DFT results

| compound | space group | system | method | remark | result | lab value |
|---|---|---|---|---|---|---|
| ZrSe₃ | P2₁/m | r2SCAN-D4 optimized structure | r²SCAN | of the electrons alone, at long wavelengths | refractive index 3.00; birefringence 0.806 | - |
| Ruddlesden-Popper Ba₃Zr₂S₇ | P4₂/mnm | - | B3LYP | - | volume 27.8 Å³ per atom | volume = 26.32 Å³/atom (153 K, diffraction) |
| braunite Mn₇SiO₁₂ | - | - | vdW-DF-cx | - | volume 10.3 Å³ per atom | volume = 10.38 Å³/atom (diffraction) |
| SrCrO₄ | P2₁/c | - | revTPSS | - | volume 14.5 Å³ per atom | volume = 14.26 Å³/atom (diffraction) |
| α-Mg₃Sb₂ | - | - | r²SCAN | - | lattice constant a 4.568 Å; lattice constant c 7.258 Å | a = 4.562, c = 7.229 Å (trigonal, CaAl2Si2-type, 299.45 K, synchrotron powder XRD) |
| Heusler Pd₂TiSn | - | - | rVV10 | - | net magnetic moment 0.00 μB per atom | - |
| c-BN | - | - | rev-vdW-DF2 | - | lattice constant a 3.619 Å | a = 3.62 Å (cubic) |
| YGa | Cmcm | - | LAK | - | formation energy -0.71 eV per atom | formation enthalpy = -140 kJ/mol, or -0.74 eV/atom (powder, high-temperature direct synthesis calorimetry) |
| BaMnF₄ | Cmc2₁ | - | optB88-vdW | - | volume 15.9 Å³ per atom | volume = 15.93 Å³/atom (245 K, diffraction) |
| RbAuI3 | C2/m | - | LDA | - | volume 36.5 Å³ per atom | volume = 40.85 Å³/atom (295 K, diffraction) |
| CsCu₂I₃ | Cmcm | - | optB86b-vdW | - | lattice constant a 10.013 Å; lattice constant b 13.084 Å; lattice constant c 6.229 Å | a = 10.548, b = 13.172, c = 6.097 Å (diffraction, on the paper's own axes) |
| C15 ScIr2 | Fd-3m | - | HSE | - | formation energy -0.81 eV per atom | formation enthalpy = -198.9 kJ/mol (powder, direct synthesis calorimetry) |
| hcp Sc | - | - | BLYP | - | spin moment of Sc 0.00 μB | - |
| tetragonal BaO₂ | - | - | RPBE | - | formation energy -1.71 eV per atom | formation enthalpy = -634.2 kJ/mol (298 K, Kubaschewski thermochemical tables) |
| PbFCl-type LaOCl | - | - | r²SCANh | - | calculated band gap 5.48 eV | - |
| LiGaO₂ | Pna2₁ | - | revPBE+D3 | - | volume 10.8 Å³ per atom | volume = 10.75 Å³/atom (diffraction) |
| aragonite (CaCO₃) | - | - | PBE0 | - | static dielectric constant 10.2 | static permittivity = 8.67 (aragonite, at 1 MHz) |
| double perovskite Ba₂EuSbO₆ | - | - | B3LYP | - | static dielectric constant 24.1 | static permittivity = 16.3 (at 1 MHz) |
| SbTeI | C2/m | at the r2SCAN+rVV10 geometry | r²SCANh | - | calculated least direct gap 1.71 eV | - |
| beta-FeSO₄ | - | - | PBE+D3 | D3 may have made this false | spin moment of Fe 3.30 μB | FeSO4 (CrVO4 type, Cmcm): ordered moment = 4.1 μB (for Fe) |
| thenardite (Na2SO4) | Fddd | - | revPBE+D3 | - | static dielectric constant 5.4 | static permittivity = 7.9 (298 K) |
| ErSi₂ | P6/mmm | - | GGA-PBEsol | - | formation energy -0.58 eV per atom | - |
| Cr₂O₃ | R3̄c | - | B3LYP | - | isotropic shear modulus 124 GPa; isotropic Young's modulus 313 GPa; isotropic Poisson's ratio 0.268; elastic constant C11 371 GPa; elastic constant C12 143 GPa; elastic constant C13 161 GPa | shear modulus = 129 GPa, Young's modulus = 314 GPa (experimental value quoted through Pina et al.), Poisson's ratio = 0.276 (α-Al2O3 type (trigonal), single crystal, 293 K, Hill average, ultrasonic pulse), C11 = 374 GPa (single crystal), C12 = 148 GPa (eskolaite, 298 K), C13 = 175 GPa (single crystal) |
| Co3O4 | Fd-3m | - | revPBE+D3 | D3 may have made this false; in its own antiferromagnetic order | net magnetic moment 0.00 μB per atom | - |